First-principles data

Crystal, Space group, System, experiment, Functional, Remark, Result
AsSbSTe2, -, "two-dimensional structure, in-plane εxx = εyy = +1.6%", -, HSE06+D3(BJ), doubtful, CBM depth below vacuum 4.90 eV
ZrCu, Pm-3m, -1.5% (111) biaxial strain, -, PET-OMat-S (machine-learned potential), -, lowest optical phonon frequency at Γ (imaginary shown as negative) 149.7 cm⁻¹
Sn2CuAg5, Pm, uniaxial strain ∥ [100]: +3%, -, DFT (PBE), -, length of lattice vector a 5.304 Å; unit-cell edge length b 4.759 Å; cell length c 5.967 Å; ρ_calc 9.265 g/cc; mean nearest-neighbor separation 2.914 Å; shortest center-to-vertex distance in the Sn coordination polyhedron 2.916 Å
HfSiO4, P-4m2, -, HfSiO4 (I41/amd): volume 10.73 Å³/atom (diffraction), AM05, -, volume per atom 9.9 Å³/atom
gamma-GaSe, R3m, -, "GaSe (phase not stated): hole mass 0.5 m_e (density-of-states, approximate value, p-type, Hall constant)", DFT (r2SCAN), -, mh* (harmonic average over directions) 0.317 m₀
MoO3, -, "sheet, +0.75% biaxial strain in its plane", -, rSCAN, -, CBM depth below vacuum 6.91 eV
MoWS4, -, "two-dimensional structure, in-plane εxx = εyy = +1%", -, GFN1-xTB (tight binding), -, calculated Eg 1.48 eV
CoAl2, P-3m1, at 4 GPa, -, DFT (LDA), -, magnetic moment 0.05 μ_B/atom
PtVS4, P2/m, same cell size and shape as TaPtS4, -, DFT (LDA), -, electronic density of states near the Fermi level (within about 0.2 eV) 0.451 states/eV per atom; DOS spin polarization near EF 82.15 %; maximum local spin moment 1.012 μ_B
LiNiP2O7, C2, -0.8% biaxial strain in the (100) plane, -, SevenNet-0 (machine-learned potential), -, E_strained − E_unstrained 0.549 meV per atom; mean in-plane stress (negative in compression) -0.962 GPa
Zr2SrPbO6, P4/mmm, -, -, DFT (r2SCAN), -, E − E(Cmmm) 30.66 meV per atom
VTi2ZrSi4, Pmm2, at a pressure of 8 GPa, -, DFT (r2SCAN), -, calculated Eg 0.00 eV
Ru7IrGe2Si6, Pm, -, -, PET-OMat-S (machine-learned potential), -, Hill shear modulus 99.33 GPa; VRH-averaged elastic modulus E 257.0 GPa
Ta3ZrC4, C2/m, -, -, DFT (r2SCAN), -, shortest center-to-vertex distance in the C coordination polyhedron 2.216 Å; largest C–ligand distance in the first coordination shell 2.319 Å
Fe4Mn4CO, Pmmm, -, -, DFT (PBEsol), -, electronic density of states near the Fermi level (within about 0.2 eV) 1.145 states/eV per atom; DOS spin polarization near EF -9.45 %; maximum local spin moment 2.906 μ_B
RbPb2I5, I4/mcm, at 2 GPa, -, PBEsol+D3, -, volume per atom 34.4 Å³/atom
SrSnPCl, R3m, -, -, DFT (PBEsol), without LO-TO splitting, maximum zone-center phonon frequency (no LO-TO splitting) 273 cm⁻¹
Ti5HfN6, P-1, -, -, DFT (PBE), doubtful: it relaxed to a cell whose proportions differ from the given one's by over 8%, volume per atom 10.0 Å³/atom
MoWNbSi6, Fmm2, -, -, DFT (PBE), -, ΔHf -0.43 eV/atom
C54 titanium disilicide, -, uniaxial strain ∥ [001]: +1%, -, DFT (PBEsol), -, largest Ti–ligand distance in the first coordination shell 2.756 Å; average transverse strain -0.143 %
Al4P3N, Amm2, -, -, DFT (LDA), -, ΔHf -0.70 eV/atom
Fe3Co2Pt, P-3m1, +2.25% shear strain between [11-20] and [0001], -, DFT (PBEsol), -, magnetic moment 2.03 μ_B/atom
W2GeSi3, Cmmm, uniaxial strain ∥ [100]: -1%, -, SevenNet-0 (machine-learned potential), without LO-TO splitting, maximum zone-center phonon frequency (no LO-TO splitting) 346 cm⁻¹
GeSi7C8, P3m1, -2.25% axial strain along [0001] at fixed cross-section, -, DFT (PBE), -, calculated Eg 1.94 eV
SnGe3O8, Immm, +0.8% uniaxial strain along [010], -, PET-OMat-S+D3(BJ) (machine-learned potential), -, E_strained − E_unstrained 0.693 meV per atom; uniaxial stress σ (positive in tension) 2.662 GPa
Ga3Al2P5, R3m, on the lattice of Ga3Al2As5, -, DFT (PBE), without LO-TO splitting, maximum zone-center phonon frequency (no LO-TO splitting) 397 cm⁻¹
Al2AsSb, P-4m2, -, -, PET-MAD-S 1.6 (machine-learned potential), -, second-order elastic constant C44 43.97 GPa; ν (Hill average) 0.259; Vickers hardness predicted by an empirical model 5.031 GPa; vL (polycrystal) 5.073 km/s; polycrystalline transverse sound velocity 2.893 km/s; ΘD (elastic) 322.5 K
AlB2N3, C2/m, -, -, r2SCAN+rVV10, -, ΔHf -1.12 eV/atom
CrWTaC, P-3m1, "P-3m1 chemical order, 17% hetero-pairs", -, DFT (LDA), -, calculated Eg 0.00 eV
Bi2LiNaO6, R3, -, -, WC, -, calculated smallest valence-to-conduction band gap at the same k-point 0.697 eV
Mo5Nb3N8, Cm, uniaxial strain ∥ [100]: +1.6%, -, DFT (PBE), -, largest N–ligand distance in the first coordination shell 2.242 Å; average transverse strain -0.439 %
HfSi3C4, P3m1, -, -, DFT (PBE), -, electron effective mass m* 0.87 m₀